DFT results

HISS predicts that a (010)-oriented LaPdZn2Si surface [Imm2, no. 44] (8.6 Å film) has a computed band gap of 0.00 eV.

HSE06 hybrid DFT gives Na2CO3 [P63/mmc] a computed band gap of 4.99 eV.

HSE06 hybrid DFT predicts that an isolated sheet of ordered W0.5Mo0.5S0.5Se1.5 [P2_1/m, no. 11] (2 layers) has a computed band gap of 1.74 eV.

HSE06 hybrid DFT gives the (010) surface of CdHg4SSe4 [Imm2] (8.6 Å film) a computed band gap of 1.40 eV.

HSE12s predicts that the (100) surface of GaI2 [C2] (12.4 Å film) has a computed band gap of 3.40 eV.

PBEsol+D3 predicts that ordered Mg0.2Hg0.8S0.2Te0.8 [I-4m2, no. 119] has a computed band gap of 0.00 eV.

rev-vdW-DF2 predicts that a (001)-oriented BaCa2Sn surface [Cmcm, no. 63] (18.0 Å film) has a computed band gap of 0.00 eV.

DFT-LDA gives a (100)-oriented BaPdCuSb2 surface [P4/nmm, no. 129] (7.0 Å film) a computed band gap of 0.00 eV.

DFT (PBEsol) predicts that Na2US3 [C2/m, no. 12] has a computed band gap of 0.00 eV.

HSE06 hybrid DFT predicts that a (010)-oriented ordered Cd0.75Zn0.25S0.75Te0.25 surface [Cm, no. 8] (6.2 Å film) has a computed band gap of 2.84 eV.

rev-vdW-DF2 gives an isolated sheet of HfTe2 [R-3m, no. 166] (2 layers) a computed band gap of 0.00 eV.

As measured, bulk YNiGe3 (Cmmm) has a band gap of 0 eV (a metal, no gap). HSE06 hybrid DFT gives a (100)-oriented YNiGe3 surface [Cmmm, no. 65] (6.1 Å film) a computed band gap of 0.00 eV.